Simulation summary

Compound & Symmetry & Case & Theory & Remark & Result & measured \\
\hline
alpha-GeTe & - & +1.5% biaxial strain in the (0001) plane, other dimensions held & revPBE & without LO-TO splitting & maximum zone-center phonon frequency (no LO-TO splitting) 126 cm^-1 & unstrained GeTe (R3m): highest zone-centre phonon 123 cm⁻¹ (Raman) \\
SnCuO2 & #99 & - & optB88-vdW & - & minimum optical phonon frequency ω_min at the Γ point (imaginary modes negative) 154.3 cm^-1 & - \\
TiSiC2 & #186 & - & DFT-PBE & - & theoretical lowest direct bandgap 1.036 eV & - \\
LuInN2 & P3m1 & - & DFT (LDA) & - & elastic tensor component C33 123.0 GPa; elastic tensor component C44 51.45 GPa; ν (Hill average) 0.361; speed of sound (longitudinal, polycrystalline) 4.674 km s⁻¹; transverse sound velocity vt of the polycrystalline aggregate 2.182 km s⁻¹; θD from elastic constants 294.1 K & - \\
FeZnO2 & #12 & - & DFT-PBEsol & not the ground state & total magnetic moment per atom 0.00 μ_B/atom & - \\
Se & #152 & - & DFT-PBEsol & - & electron effective mass 0.09 m_0 & - \\
SnZnO2 & P4mm & at 1 GPa & PBE+D3(BJ) & doubtful & directionally averaged hole effective mass (harmonic mean) 0.714 m_0 & - \\
CdZnS2 & P3m1 & +1% biaxial strain in the (0001) plane, other dimensions held & DFT-PBEsol & doubtful & εs 9.8 & - \\
Ga5P4As & #160 & -0.8% uniaxial strain along [1-100] & SevenNet-l3i5 (machine-learned potential) & - & strain energy Es 0.422 meV per atom; uniaxial stress σ (positive in tension) -0.790 GPa & - \\
BaSrTiRuO6 & P4mm & -0.75% biaxial strain in the (110) plane & DFT-PBE & doubtful & total magnetic moment per atom 0.04 μ_B/atom & - \\
Ti2HfO5 & #8 & -1.2% biaxial strain in the (001) plane & GFN1-xTB (tight binding) & - & volume per atom 10.6 Å³ per atom & - \\
CsCl-type CoAl & - & at 3 GPa & DFT (r2SCAN) & - & DOS within ~0.2 eV of EF 0.337 states/eV per atom; average Fermi velocity 2.989 10⁵ m/s & - \\
Au2Cu & P-3m1 & +1.5% biaxial strain in the (0001) plane & DFT-PBE & - & volume per atom 16.4 Å³ per atom & - \\
LaNdCuO4 & #107 & - & DFT-PBEsol & - & a-axis lattice constant 3.928 Å; lattice parameter c 12.07 Å; density 7.321 g/cm3; avg. NN distance rNN 2.162 Å & - \\
β1-SiNi3 & - & - & r2SCAN+rVV10 & doubtful: it includes the strain energy of another functional's geometry & ΔHf -0.46 eV per atom & formation enthalpy -35.5 kcal/mol (β', cubic) \\
Pt2SnTe6 & #164 & -1% uniaxial strain along [1-100] & PBE+D3(BJ) & - & DOS within ~0.2 eV of EF 0.478 states/eV per atom; strain energy Es 0.617 meV per atom; uniaxial stress σ (positive in tension) -0.743 GPa & - \\
Te & #221 & -3% uniaxial strain along [110] & DFT (LDA) & - & DOS within ~0.2 eV of EF 0.589 states/eV per atom; average Fermi velocity 15.11 10⁵ m/s & - \\
Ti4H5 & #111 & -3% biaxial strain in the (001) plane & DFT-PBEsol & - & DOS within ~0.2 eV of EF 0.536 states/eV per atom; strain energy Es 7.455 meV per atom; avg. in-plane stress (+ = tension) -5.013 GPa & - \\
Na2Co3TaO8 & #1 & - & DFT (r2SCAN) & - & maximum spin magnetic moment on a single atom 2.990 μB & - \\
La2ReO5 & #85 & - & DFT-PBE & - & electron effective mass 1.09 m_0 & - \\
2H-SiC & #186 & +1% uniaxial strain along [0001], other dimensions held & DFT-PBE & - & minimum optical phonon frequency ω_min at the Γ point (imaginary modes negative) 257.4 cm^-1; average high-frequency dielectric constant 7.117 & unstrained SiC (2H, P63mc): electronic permittivity 6.51 (in the basal plane) \\
beta-quartz SiO2 & - & +1% uniaxial strain along [0001] & vdW-DF2 & - & minimum optical phonon frequency ω_min at the Γ point (imaginary modes negative) -72.24 cm^-1 & - \\
NaAlAsI & #69 & - & revPBE+D3 & - & theoretical Eg 1.27 eV & - \\
BiInAsSb & #160 & - & r2SCAN+SOC & - & DOS within ~0.2 eV of EF 0.511 states/eV per atom & - \\
2H delafossite CuInO2 & - & - & DFT (r2SCAN) & - & energy per atom referenced to the P4mm structure -487.9 meV per atom & - \\
ScYO3 & #167 & at 2.5 GPa & DFT-PBE & - & theoretical lowest direct bandgap 3.425 eV & - \\
GaBP2 & #115 & - & r2SCAN+D3(BJ) & - & elastic tensor component C13 75.86 GPa; elastic tensor component C33 246.9 GPa; elastic tensor component C44 105.4 GPa; ν (Hill average) 0.209; empirically estimated Vickers hardness 13.44 GPa; speed of sound (longitudinal, polycrystalline) 7.998 km s⁻¹ & - \\
Li5PS4Cl2 & Amm2 & -1% biaxial strain in the (001) plane & DFT (r2SCAN) & - & a-axis lattice constant 7.093 Å; unit cell dimension b 10.27 Å; lattice parameter c 5.986 Å; density 2.018 g/cm3; avg. NN distance rNN 2.213 Å; d_min(S–first shell) 2.048 Å & - \\
Pb4SeSTe2 & P2/m & - & DFT-PBE & doubtful: it includes the strain energy of another functional's geometry & ΔHf -0.46 eV per atom & - \\
cubic WO3 & - & +1.6% biaxial strain in the (110) plane & HSEsol & - & theoretical Eg 1.57 eV & WO3 (P21/c): band gap 2.8 eV (n-type) \\
Nb2O5 & #65 & - & DFT-PBE & doubtful & electron effective mass 0.40 m_0 & Nb2O5 (α): electron mass 4 m_e (oxygen-deficient, n-type, Seebeck effect) \\
Mo2RhPt & #25 & - & DFT (r2SCAN) & doubtful & average Fermi velocity 4.353 10⁵ m/s & - \\